DFT results

Calculations on CaVS₃ [P4mm, tetragonal] (spin-polarized, FM) with PBEsol yield a largest spin moment on one atom of 0.957 μB.
Calculations on Sr₃Mn₂O₅ [Immm, orthorhombic] with r2SCAN yield a largest spin moment on one atom of 3.760 μB.
With r2SCAN, we obtain for K₃Cr₂F₉ [P6₃/mmc, hexagonal] a largest spin moment on one atom of 2.840 μB.
In the lab, BiFeO3 (R3c) shows an ordered moment of 3.9 μB (for Fe, give or take 0.2, including the spin that spreads onto neighbouring oxygen, at 5 K, by inelastic neutron scattering, on a single crystal). With PBEsol, we obtain for BiFeO3 [R3c] (spins alternating (0001) planes) a largest spin moment on one atom of 3.456 μB.
With PBE+U, we obtain for BaLaFe₄O₇ [P6₃mc, hexagonal] a largest spin moment on one atom of 4.150 μB.
With r2SCAN, we obtain for Rb₂Li₃CrO₄ [Ibam, orthorhombic] a largest spin moment on one atom of 2.730 μB.
With r2SCAN, we obtain for NaFeSn₃O₈ [Cm, monoclinic] a largest spin moment on one atom of 4.130 μB.
In experiments on V2O3 (R-3c), the ordered moment is 1.2 μB (for V). Calculations on corundum V₂O₃ with LDA yield a largest spin moment on one atom of 1.015 μB.
Calculations on Li₄MnCo₃O₈ [R-3m, rhombohedral] with HSE06 yield a largest spin moment on one atom of 1.963 μB.
Calculations on SrCrBO₄ [Ccc2, orthorhombic] with PBE+U yield a largest spin moment on one atom of 2.980 μB.
Experiment gives La2NiTiO6 (P21/c) an ordered moment of 2.05 μB (for Ni, 1.5 K, neutron powder diffraction). Calculations on La2NiTiO6 [Fm-3m] with PBEsol yield a largest spin moment on one atom of 1.504 μB.
Calculations on BaMn₂P₂O₈ [P-3, trigonal] with r2SCAN yield a largest spin moment on one atom of 4.530 μB.
With PBE+U, we obtain for Rb₂V₅O₁₃ [I4mm, tetragonal] a largest spin moment on one atom of 0.980 μB.
Calculations on Cd₄MnS₅ [R3m, rhombohedral] (-2% (0001) biaxial strain) with LDA+U yield a largest spin moment on one atom of 4.452 μB.
Experimentally, LaFeO3 (Pnma) has an ordered moment of 4.6 μB (for Fe). Calculations on LaFeO₃ [Pm-3m, cubic] with PBE+U yield a largest spin moment on one atom of 4.356 μB.
Calculations on CaMn3Si4O12 [Im-3] with r2SCAN yield a largest spin moment on one atom of 4.560 μB.